compound, space group, experiment, theory, result
chromic anhydride (CrO3), Ama2, "density 2.82 g/cm³ (orthorhombic, X-ray), cohesive energy 4.4911 eV per atom (rhombic, 0 K)", DFT-r2SCAN, mass density 2.82 g/cc; cohesive energy (E_coh) 4.64 eV/atom
Pb2GeCl6, P31m, -, r2SCAN+rVV10, net magnetic moment μ 0.00 μB/atom
HfO2, P-43m, "HfO2 (monoclinic, P21/c): smallest direct gap 5.61 eV (powder, 300 K, diffuse reflectance); HfO2 (phase not stated): density 10.2 g/cm³", DFT-HSE06, "calculated smallest direct band-gap energy Eg,dir 6.11 eV; mass density 10.66 g/cc; energy relative to competing phases 59 meV atom⁻¹"
barium monoferrite (BaFe2O4), Cmc2_1, -, PBEsol+DMFT at 600 K, relative spectral weight of the magnetic ions at the poorer edge of that gap 39 %